Calculations on Ac2RhSiAs (P4/nmm) with r2SCAN yield a maximum local magnetic moment of 0.11 μ_B, a magnetisation μ0M of 0.01 T and an unsigned degree of spin polarisation at EF of 13 %.
With r2SCAN+rVV10, we obtain for K3HfBeP3 (Pmn2_1, No. 31) (no spin) a crystallographic density Dx of 3.30 g/cc and an atomisation energy per atom of 3.59 eV atom⁻¹.
With r2SCAN+rVV10, we obtain for the (0001) surface of Ba2LaPt2 (P-3m1) a surface energy of 0.27 J m⁻².
Calculations on Y2MgNi2(211) surface (P4/mbm, No. 127) (no spin) with r2SCAN yield a surface energy of 1.21 J m⁻².
Calculations on defect chalcopyrite HgGa2S4 with r2SCAN yield an average volume per atom of 22.9 Å³ per atom. In the lab, it shows a volume of 22.21 Å³/atom (diffraction).
Calculations on PbSnF6 (R-3, No. 148) with r2SCAN+rVV10 yield a formation energy per atom of -2.73 eV atom⁻¹.
With PBEsol, we obtain for ⅔ H + ⅓ Cl on Si(111) at −3% strain (remark: counted from the hydrogen-terminated face) a Δ(surface stress) of 0.0629 N/m.
With DD-r2SCANH with spin-orbit coupling, we obtain for Rb2PdF6 (Fm-3m, No. 225) a DD-r2SCANH minimum direct gap minus fundamental gap of 0.00 eV.
Calculations on delafossite-type CuTaN2 with r2SCAN+rVV10 yield a crystallographic density Dx of 9.21 g/cc, an energy above the convex hull of competing phases of 145 meV/atom and an atomisation energy per atom of 6.25 eV atom⁻¹.
Calculations on Th3Si5 (P-62m, No. 189) with r2SCAN+rVV10 (remark: the magnetic order is undecided) yield a maximum local magnetic moment of 0.03 μ_B, a magnetisation μ0M of 0.02 T, an unsigned degree of spin polarisation at EF of 6 % and a lowest energy among non-FM spin configurations, referenced to FM of 2.5 meV per magnetic atom.
With r2SCAN, we obtain for ThNi2Ge2(103) surface (I4/mmm, No. 139) (remark: on (103), nearest to Ni) an activation barrier Ea for dissociative adsorption of H2(g) calculated with the r2SCAN functional of 0.19 eV, a dissociation barrier of adsorbed H2 (r2SCAN) of 0.37 eV, a r2SCAN transition-state energy for H2 dissociation of 0.19 eV and a H2 dissociated-state energy with the fragments next to each other (r2SCAN meta-GGA) of 0.08 eV.
With RPBE, we obtain for DyNiZn(11-21) surface (P-62m, No. 189) a RPBE ΔE_ads(*C) of 2.43 eV.
With HSE06, we obtain for KTl3UO5 (Cm) a calculated Eg of 2.90 eV.
Calculations on TiCoGa4Ge (P4/mmm, No. 123) with PBE yield an average volume per atom of 15.7 Å³ per atom.
Calculations on HfAs (P-6m2, No. 187) with r2SCAN+rVV10 yield a total magnetic moment per atom of 0.38 μ_B/atom.
With r2SCAN, we obtain for YF3 (P-3c1, No. 165) a self-trapping energy EST of a hole of 1.52 eV and a STH level depth of 4.42 eV.
Calculations on the H interstitial (H_i) in Mg3Zr (I-43m, No. 217) with r2SCAN yield a binding energy of a single interstitial H atom of 0.64 eV, a relaxation volume Ω_rel of an interstitial hydrogen atom of 2.5 Å3 and a change in the cell's net magnetic moment due to a single hydrogen interstitial of 0.00 μ_B.
Calculations on RuIr2Zn (I-4m2) with r2SCAN yield a calculated Eg of 0.00 eV.
Calculations on the (100) surface of CsPdTe (C2/m) with r2SCAN+rVV10 yield a surface energy of 0.18 J m⁻².
With r2SCAN, we obtain for Th3Ni6H (R32, No. 155) an average volume per atom of 16.5 Å³ per atom.
With r2SCAN, we obtain for Nb3Ru (P4/mmm, No. 123) a calculated Eg of 0.00 eV.
Calculations on orthorhombic NiGe (Pnma) with PBEsol yield a total magnetic moment per atom of 0.00 μ_B/atom.
Calculations on LaLuAs(001) surface (I4/mmm, No. 139) with r2SCAN+rVV10 yield a surface energy of 0.86 J m⁻².
With RPBE, we obtain for Rh3Ga3Ge4(111) surface (Im-3m, No. 229) a RPBE ΔE_ads(*C) of 3.67 eV, a RPBE-calculated adsorption energy E_ads for CH3 of 0.74 eV and a DFT-RPBE adsorption energy of atomic carbon minus that of CH3 of 2.93 eV.